DFT results

[DD-RSH-CAM] CuRuC5N6O [I4mm, #107]: optical absorption threshold at 10 per micron = 7.422 eV, reflectivity R(λ = 589 nm) = 4.524 %, RI at 589 nm = 1.540, optical extinction coefficient at a wavelength of 589 nm = 0.000, RI at 193 nm = 1.778, optical extinction coefficient at a wavelength of 193 nm = 0.012
[HSE] BiAlAg2O4 [P2/m, #10]: atomic volume = 14 Å3/atom
[GGA-PBEsol] AlB2P2Sb [P3m1, #156]: θD from elastic constants = 565.1 K
[r²SCAN] Fe6NbTi5 [Immm, #71]: net magnetization = 0.1 μ_B/atom
[DFT-LDA] MnTe2 [R-3m, #166]: density of electronic states g(E) within roughly 0.2 eV on either side of the Fermi level = 0.757 states/eV per atom, spin polarization P close to the Fermi level = -21.63 %, max. atomic spin moment ms = 2.857 μB [expt.: MnTe2 (Pa-3): ordered moment 4.28 μB (for Mn, at 4 K)]
[GGA-PBEsol] LaCuOSe [P4/nmm]: me* = 0.57 m₀
[r²SCAN] Pd6CoCr [P4/mmm, #123] (remark: not the ground state): atomic volume = 14 Å3/atom
[HLE16] C2H8MnN2O4Te2 [P2_1/c, #14], at 8 GPa: net magnetization = 0.3 μ_B/atom
[HSEsol] V2Ta2NiCo6 [P3m1, #156], -4.5% biaxial strain in the (0001) plane: density of electronic states g(E) within roughly 0.4 eV on either side of the Fermi level = 0.377 states/eV per atom
[MEAM (force field)] Co5Al4 [I4/mmm], -3% biaxial strain in the (001) plane: atomic volume = 12 Å3/atom
[r²SCAN] Fe4Co2PtNi3 [Amm2]: a = 3.467 Å, cell parameter along the b axis = 3.693 Å, lattice parameter c = 18.28 Å, mass density = 10.11 g/cc, mean nearest-neighbor separation = 2.489 Å, shortest Ni nearest-neighbour distance = 2.460 Å
[HSE] Ga3Al3Rh4Ir2 [Pmmm, #47], +2.4% uniaxial strain along [100]: atomic volume = 13 Å3/atom
[r²SCAN] GaInCu4Fe2 [P4/mmm, #123], on the lattice of Fe2Rh4InGa: density of electronic states g(E) within roughly 0.2 eV on either side of the Fermi level = 0.667 states/eV per atom, spin polarization P close to the Fermi level = -62.60 %, max. atomic spin moment ms = 3.045 μB
[r²SCAN] Ga3PAsSb [P3m1, #156], P3m1 order with 17% unlike pairs: calculated band gap Eg = 0.0 eV
[OFR2] δ′-Ti2N, -1.2% uniaxial strain along [001]: density of electronic states g(E) within roughly 0.2 eV on either side of the Fermi level = 0.452 states/eV per atom, strain energy Es = 1.664 meV per atom, applied uniaxial stress (σ > 0 for tension) = -3.276 GPa
[HSE] B7N3P3As [Imm2], +2.4% uniaxial strain along [001]: calculated Eg (direct) = 1.246 eV
[GGA-PBEsol] Cu3Pt [Pmm2, #25]: atomic volume = 13 Å3/atom
[SevenNet-l3i5 (machine-learned potential)] GaPd2Ba [Pmmn, #59]: bulk elastic modulus = 51 GPa
[GGA-PBEsol] NiCo2Rh [Pmm2, #25], +0.75% biaxial strain in the (001) plane: net magnetization = 1.2 μ_B/atom
[optB88-vdW] Pt2La3N3P2 [I4/mmm, #139]: density of electronic states g(E) within roughly 0.2 eV on either side of the Fermi level = 0.344 states/eV per atom
[optB88-vdW] Zn2CaO3 [Immm, #71], at 10 GPa: calculated Eg (direct) = 2.132 eV
[r²SCAN] MgZnS2 [Pmc21], -1.2% uniaxial strain along [010]: hole eff. mass (directional harmonic avg.) = 0.732 m₀, strain energy Es = 0.659 meV per atom, applied uniaxial stress (σ > 0 for tension) = -0.841 GPa
[HSE06+D3] hcp Ar: single-crystal elastic constant C33 = 4.76 GPa, single-crystal elastic constant C44 = 1.07 GPa, polycrystalline Poisson's ratio ν (Hill average) = 0.286 [expt.: Ar (solid, Fm-3m): Poisson's ratio 0.261 (76.8 K, Hill average of single-crystal elastic constants)]
[GGA-PBEsol] Ni3Co6MoTi2 [R3m, #160]: atomic volume = 11 Å3/atom
[GGA-PBEsol] MnFeZrGe2 [I-4m2], +2% biaxial strain in the (110) plane: strain perpendicular to the (110) plane = -1.344 %
[PBEsol+DMFT] Nb2Au4Cd3 [P-3m1]: largest paramagnetic-state d-shell local moment at long times = 0.403 μB, maximum instantaneous local moment of a d shell = 1.908 μB, mass enhancement m*/m = 1.248
[r²SCAN] Sr2Au10AlGa [P-4m2]: reflectivity R(λ = 589 nm) = 62.46 %, RI at 193 nm = 1.333, optical extinction coefficient at a wavelength of 193 nm = 1.507
[rVV10] C4H20B4Cl2N2O6 [P-1, #2], at 0.5 GPa: calculated band gap Eg = 3.8 eV
[r²SCAN] BiIn [P4/nmm, #129], +1% uniaxial strain along [110]: atomic volume = 32 Å3/atom [expt.: unstrained BiIn (P4/nmm): volume 29.88 Å³/atom (diffraction)]
[GGA-PBEsol] In4AlN3As2 [Cm], +1% uniaxial strain along [010]: calculated band gap Eg = 0.0 eV
[GGA-PBEsol] Mg2ZrSnN4 [P2/m]: atomic volume = 11 Å3/atom
[PET-OMat-S (machine-learned potential)] Cd2Be3Te5 [I-4m2]: enthalpy of formation = -0.4 eV atom⁻¹